DFT results

Q: What does r2SCAN give for HfMgTi2Sb2 (I4mm)?
A: The volume is 21.0 Å³/atom.

Q: What does MACE-MPA-0 (machine-learned potential) give for VSi2 (Fm-3m)?
A: The volume is 14.7 Å³/atom.
In the lab, VSi2 (P6422) shows a volume of 12.82 Å³/atom (diffraction).

Task: estimate the r²SCAN+D3(BJ) result for C2H4FNS (P-1) (remark: doubtful).
Answer: volume 10.9 Å³/atom

Q: What does HSE06+D3(BJ) give for La2SnBr2 (P-3m1)?
A: The volume is 33.3 Å³/atom.

Q: What does r2SCAN give for Ga2AlB2P5 (R3m) (R3m ordering, 36% unlike pairs)?
A: The volume is 16.8 Å³/atom.

Q: What does PET-OMat-S (machine-learned potential) give for CoRh (Pnma)?
A: The volume is 12.7 Å³/atom.

Task: estimate the HSE06 result for VAs2 (I4/mmm).
Answer: volume 14.8 Å³/atom

Q: What does LDA give for BaCo2As2 (I4/mmm)?
A: The volume is 18.3 Å³/atom.

Q: What does MS-PBEl give for TiZrCN (R3m)?
A: The volume is 11.3 Å³/atom.

Q: What does HSE06 give for ZrNi7 (P-6m2) (remark: doubtful: the cell isn't fully relaxed)?
A: The volume is 12.3 Å³/atom.

Task: estimate the PET-OMat-S (machine-learned potential) result for Sc4SeTe2 (R-3m) (-1% (11-20) biaxial strain).
Answer: volume 24.3 Å³/atom

Q: What does PET-OMAD-S (machine-learned potential) give for CaInI3 (R3m)?
A: The volume is 45.7 Å³/atom.

Q: What does rev-vdW-DF2 give for AuAgBr5 (C2/m)?
A: The volume is 31.7 Å³/atom.

Task: estimate the r2SCAN result for La2Sc4As2S (Cm) (-1.6% (001) biaxial strain).
Answer: volume 23.8 Å³/atom

Q: What does PBEsol give for Cd4SeTeS2 (Amm2) (+0.8% (100) biaxial strain)?
A: The volume is 27.8 Å³/atom.

Q: What does PBEsol give for LuMnAl (Imma)?
A: The volume is 17.1 Å³/atom.